Task: estimate the DFT (r2SCAN) result for HgPbS2 (I4/mcm).
Answer: formation energy -0.31 eV per atom

Task: estimate the hybrid DFT (HSE06) result for ordered W0.25Mo0.75Se2 (Pmm2).
Answer: computed energy band gap 1.40 eV

Q: What does GW (G₀W₀@PBE) give for lithium niobite (LiNbO2)?
A: The computed energy band gap is 2.45 eV.

Q: What does DFT-PBE give for a sheet of Ge2Sb2S5 (on the lattice of Ge2Al2S5)?
A: The density of states N(E) averaged over approximately EF ± 0.2 eV is 0.082 states/eV per atom.

Q: What does DFT-PBEsol give for thallium tetrafluoroaluminate (P4/mmm) (uniaxial strain ε = +3% along [001]) (remark: without LO-TO splitting)?
A: The highest phonon wavenumber at q = 0 (without LO–TO splitting) is 637 cm⁻¹.

Q: What does DFT-PBEsol give for PdPtGeSi (Pmn2_1) (lattice parameters set to PtNiGeSi values)?
A: The mean nearest-neighbour (NN) spacing is 2.404 Å and the average of the 10 shortest interatomic distances from the Pd site is 2.612 Å.

Q: What does MACE-MPA-0 (machine-learned potential) give for Ca2SbTaO6 (P4/mmm) (remark: without LO-TO splitting)?
A: The highest phonon wavenumber at q = 0 (without LO–TO splitting) is 680 cm⁻¹.

Task: estimate the DFT (r2SCAN) result for Al2YLuO6 (P4/mmm).
Answer: computed lowest direct band-gap energy E_dir 4.199 eV

Task: estimate the DFT-PBE result for HfWN2 (P-6m2) (-3% uniaxial strain along [1-100]).
Answer: density of states N(E) averaged over approximately EF ± 0.2 eV 0.360 states/eV per atom

Q: What does DFT-PBE give for a sheet of BiInSb4Se6Te3 (remark: doubtful)?
A: The valence band maximum below the vacuum level is 5.14 eV.

Task: estimate the PET-OMAD-S+D3(BJ) (machine-learned potential) result for In2TeSe (P63mc).
Answer: formation energy -0.30 eV per atom

Task: estimate the DFT-PBEsol result for NaCl-type silver monochloride.
Answer: B0 58 GPa
Experiment gives it a bulk modulus of 44 GPa.

Task: estimate the MACE-MPA-0 (machine-learned potential) result for ZnEuSi (Immm).
Answer: B0 54 GPa

Task: estimate the r2SCAN+rVV10 result for ordered CdSe0.5Te0.5 (R-3m).
Answer: formation energy -0.50 eV per atom

Q: What does DFT-PBEsol give for K2NaCl3 (P-3m1)?
A: The lattice constant a is 4.250 Å, the c-axis length is 10.52 Å, the D_calc is 2.095 g/cm³, the mean nearest-neighbour (NN) spacing is 2.984 Å, the minimum first-shell distance around K is 3.086 Å and the longest K bond length in the first coordination shell is 3.088 Å.

Q: What does DFT (r2SCAN) give for PtLi2 (P6/mmm)?
A: The density of states N(E) averaged over approximately EF ± 0.2 eV is 0.217 states/eV per atom and the average vF is 8.671 10⁵ m/s.

Task: estimate the PET-OMAD-S (machine-learned potential) result for Sn3Ge3Si2 (Pmm2) (+2% uniaxial strain along [010]).
Answer: strain energy 2.363 meV/atom and uniaxial stress (tension positive) 1.419 GPa

Q: What does PET-OMat-S (machine-learned potential) give for Zn3BeTe4 (P3m1) (under +3.6% shear between [1-100] and [0001])?
A: The strain energy is 2.270 meV/atom and the shear stress is 0.732 GPa.

Q: What does PBE+D3(BJ) give for α-tin(II) oxide (P4/nmm) ((001) biaxial strain, ε = +1.5%)?
A: The strain along the (001) plane normal is -1.066 %.

Q: What does DFT (LDA) give for Co2ReMoP2 (Pmn2_1)?
A: The computed energy band gap is 0.00 eV.

Q: What does SevenNet-0 (machine-learned potential) give for Mn2PtPd (Pmmm) (remark: not the ground state)?
A: The mean atomic volume is 15.2 A^3/atom.

Q: What does PET-OMAD-S (machine-learned potential) give for ordered Sn0.25Ge0.375Si0.375 (Pm) ((001) biaxial strain, ε = -1.2%)?
A: The mean atomic volume is 24.0 A^3/atom.

Q: What does DFT-PBEsol give for zinc silicon nitride (P3m1)?
A: The lowest ω_opt(Γ) (< 0 if imaginary) is 165.3 cm⁻¹.

Q: What does vdW-DF-cx give for Ba2SbNbTe6 (P-3m1) (remark: doubtful: it includes the strain energy of another functional's geometry)?
A: The formation energy is -0.76 eV per atom.